First-principles data

Crystal	Symmetry	System	experimental value	Method	Result
WMoCr intermetallic	P3m1	-	-	DFT (PBEsol)	lowest optical phonon at the zone centre (negative if imaginary) 155.0 cm⁻¹
PtNiCuAl intermetallic	Pmmm	point defect Mn(Ni), 1/8 substitution	-	SevenNet-0 (machine-learned potential)	substitution energy 0.59 eV
Ni3Cu intermetallic	R-3m	(11-20) face, 3.7 Å thick	-	DFT (PBEsol)	work function 4.57 eV
Ru3Pt2Ni intermetallic	P3m1	(11-20) face, 5.4 Å thick	-	HSE06 hybrid DFT	density of states within about 0.2 eV of the Fermi level 0.841 states/eV per atom
tellurium(IV) oxide	Fdd2	-	TeO2 (amorphous): optical gap = 3.79 eV (bulk glass)	HSE06 hybrid DFT	theoretical band gap 4.48 eV
KNaLaNbO5	P4/nmm	Hf substituting for Nb, 1 in 4	-	DFT (PBEsol)	net spin moment of the cell 1 μB; largest spin moment on one atom 0.095 μB
Ge2SnF8	C2/m	sheet, 3 layers	-	rVV10	ionization potential 7.35 eV
Ag2HgSe2SiTe2	C2	-	-	optPBE-vdW	theoretical gap between filled and empty levels 0.172 eV
Mo3Co2NiSi3	P3m1	(11-20) surface, 3.8 Å film	-	r2SCAN meta-GGA	net magnetic moment 0.18 μB per atom
germanium(II) selenide	Imm2	(1 0 0) face, 11.3 Å thick	GeSe (orthorhombic layered, Pnma): ionisation energy = 5.12 eV ((100) face, UPS)	HSE06 hybrid DFT	ionization potential 5.48 eV
Ba2BrCuIO2	I4mm	-	-	r2SCAN meta-GGA	volume 24.2 Å³ per atom
palladium sulfide (Pd3S)	Cmcm	point defect Br(S), 1/8 substitution	-	DFT (PBEsol)	substitution energy 1.79 eV